At the r2SCAN+D3(BJ) level, TaPt3S4Se4 (P3m1) shows a density of states N(E) averaged over approximately EF ± 0.4 eV of 0.201 states/eV per atom. At the BEEF-vdW level, tetragonal Sr4Ag4Te3SBr4 (I4mm, no. 107) (remark: doubtful: it includes the strain energy of another functional's geometry) shows a formation energy of -1.28 eV/atom. At the HSE06+D3 level, orthorhombic Hf2SSe3 (Pmn21, no. 31) shows a lattice parameter along the a axis of 3.706 Å, a lattice parameter b of 6.417 Å, a c-axis lattice parameter of 12.73 Å, a volumetric mass density of 6.866 g/cc, a nearest-neighbor distance averaged over all atoms of 2.596 Å and a mean interlayer distance of 6.366 Å. According to PBE0, a neutral Ge antisite on the Si site (Ge_Si) (next to 4 Ge) in monoclinic Ge3Si2 (C2/c, no. 15) (supercell size: 50 atoms) has a calculated largest gap near EF of 1.778 eV and a calculated HOMO-LUMO gap of 1.778 eV. As measured, Si0.4Ge0.6 (alloy, amorphous) has an optical gap of 1.53 eV (film, hydrogenated (about 10 at.% H), E04 gap (absorption 10^4 cm-1), photothermal deflection spectroscopy). According to PBEsol+DMFT, Mo at the Ta position (Mo_Ta) in cubic K2TaRuO6 (Fm-3m, no. 225) (1/4 substitution) (remark: not the ground state) has a largest lasting magnetic moment of any d shell in the paramagnetic regime of 2.140 μB and a largest instantaneous d-shell magnetic moment of 2.508 μB. At the r²SCAN level, monoclinic Na6P2SbSe7 (Cm, no. 8) (intermediate pair) shows a total spin moment per cell of 2 μB, a highest spin magnetic moment among all atomic sites of 0.296 μB and a pair interaction energy (negative = attractive) of -0.312 eV. According to PET-OMAD-S (machine-learned potential), the cubic Zr3Sn (111) surface (Pm-3m, no. 221) (12.7 Å slab) has a γ_surf of 1.49 J m-2. At the PET-MAD-S 1.6 (machine-learned potential) level, LiCuGa2Se4 (I-42m) shows a bulk modulus B of 52 GPa. According to PBEsol, MnPtCuAl (F-43m) has an elastic stiffness constant C12 of 164.8 GPa, an elastic stiffness constant C44 of 104.2 GPa, a highest spin magnetic moment among all atomic sites of 3.478 μB and a Poisson's ratio (Voigt–Reuss–Hill average) of 0.399. At the HSE06 level, a neutral La vacancy in La3IrIn3Sn2 (P31m) (27-atom cell, from the pure elements) (remark: doubtful: it includes the strain energy of another functional's geometry) shows a defect formation enthalpy ΔHf of 3.49 eV. At the r2SCAN+D3(BJ)+SOC level, Ga at the Cu position (Ga_Cu) in orthorhombic CZSiS (1/8 substitution) (remark: doubtful: it includes the strain energy of another functional's geometry) shows an energy of substitution of 1.70 eV. According to PBEsol, Ce substituting for Eu in EuCuOSe (P4/nmm) (1 in 8) has a lattice parameter along the a axis of 3.925 Å, a c-axis lattice parameter of 8.670 Å, a doped-site bond distance d_avg, averaged over the 4 nearest neighbours of 2.177 Å and a ΔV_atom/V_atom of -0.557 %. At the DD-RSH-CAM level, cubic silver orthomolybdate shows a calculated E_gap of 4.72 eV. As measured, it has an optical gap of 3.38 eV (the highest of five samples, the lowest being 3.30 eV, at an unstated temperature, by diffuse reflectance, on a powder). At the r2SCAN+D3(BJ)-ATM level, a neutral Si-on-Zr antisite in ZrRu2Si2 (I4/mmm) (25-atom cell, from the pure elements) (remark: doubtful: it includes the strain energy of another functional's geometry) shows a defect formation enthalpy ΔHf of 3.99 eV. According to PBEsol, Sr2IrGe (Amm2) has a S-wave velocity of the polycrystalline material of 1.731 km s⁻¹ and a Debye temperature from elastic wave velocities of 191.5 K. According to PBEsol, the (10-10) surface of FeGa2Al6 (P-62m) (12.1 Å film) has a γ_surf of 1.02 J m-2.